DFT results

Formula & Space group & Case & observed & Method & Remark & Result \\
\hline
Na$_{4}$BaS$_{2}$I$_{2}$ & No. 123 & - & - & GGA-PBEsol & - & G$_{Hill}$ 7.48 GPa; modulus of elasticity (Hill average) 19.97 GPa; elastic constant C$_{11}$ 33.89 GPa; elastic constant C$_{12}$ 20.25 GPa \\
Hf6C5 & C2/m & (110) surface, 4.7 Å film & - & r2SCAN meta-GGA & doubtful: it includes the strain energy of another functional's geometry & surface energy σ 3.01 J/m^2 \\
InI & Cmcm & sheet, 1 layer & - & DFT-LDA & - & E$_{vac}$ − E$_{CBM}$ 2.98 eV \\
RuCuAl$_{4}$ & No. 97 & (100)-oriented surface, thickness t = 11.9 Å & - & r2SCAN+rVV10 & - & D(E) averaged from about 0.2 eV below to about 0.2 eV above E$_{F}$ 0.436 states/eV per atom \\
AlIn$_{2}$GaP$_{4}$ & No. 6 & - & - & r2SCAN meta-GGA & - & polycrystalline shear wave velocity 3.216 km s⁻¹; θ$_{D}$^el 375.1 K \\
Ga$_{2}$AlP$_{3}$ & No. 156 & (11$\bar{2}$0)-oriented surface, thickness t = 3.9 Å & - & PBE+D3 & - & VBM depth below vacuum 5.63 eV \\
2H-barium cobaltite & No. 194 & - & ordered moment = 0.53 μB (hexagonal, chains of face-sharing CoO6 octahedra, for Co, neutron powder diffraction) & r2SCAN meta-GGA & - & D(E) averaged from about 0.4 eV below to about 0.4 eV above E$_{F}$ 0.377 states/eV per atom; spin polarization near the Fermi level -93.64 %; highest spin moment of any atom 0.798 μ_B \\
InAl$_{2}$N$_{3}$ & No. 36 & - & - & GGA-PBEsol & - & bulk modulus B 176 GPa \\
tetragonal zircon BiVO4 & I41/amd & (110) surface, 10.3 Å film & - & r2SCAN meta-GGA & - & E$_{vac}$ − E$_{CBM}$ 5.14 eV \\
TaNbN$_{2}$ & No. 187 & (11$\bar{2}$0)-oriented surface, thickness t = 5.9 Å & - & r2SCAN meta-GGA & - & D(E) averaged from about 0.2 eV below to about 0.2 eV above E$_{F}$ 0.585 states/eV per atom \\
Cu$_{4}$SbAs & No. 99 & - & - & AM05 & - & D(E) averaged from about 0.4 eV below to about 0.4 eV above E$_{F}$ 0.317 states/eV per atom \\
Cd2ZnO3 & P-3m1 & - & - & PBEsol+D3(BJ) & - & D(E) averaged from about 0.4 eV below to about 0.4 eV above E$_{F}$ 0.030 states/eV per atom \\
CdGe$_{2}$SiTe$_{5}$ & No. 156 & Li dopant on a Cd site, 1 out of 4 & - & rev-vdW-DF2 & - & unit-cell edge length a 4.130 Å; unit-cell parameter c 16.25 Å; doped-site bond distance d$_{avg}$, averaged over the 6 nearest neighbours 2.881 Å; volume change per atom -1.460 % \\
BaSrO2 & R-3m & (11-20) surface, 9.6 Å film & - & vdW-DF-cx & doubtful: it includes the strain energy of another functional's geometry & surface energy σ 1.31 J/m^2 \\
PbSi3C3Sn & P3m1 & - & - & rev-vdW-DF2 & - & unit-cell edge length a 3.137 Å; unit-cell parameter c 14.31 Å; ρ 6.072 g/cc; mean NN distance 2.064 Å; mean interlayer d-spacing 14.31 Å \\
alpha-cristobalite SiO2 & P41212 & (001) surface, 10.6 Å film & SiO2 (amorphous): mean surface energy = 0.259 J/m² (296 K, surface in air, HF solution calorimetry) & GGA-PBEsol & - & surface energy σ 2.05 J/m^2 \\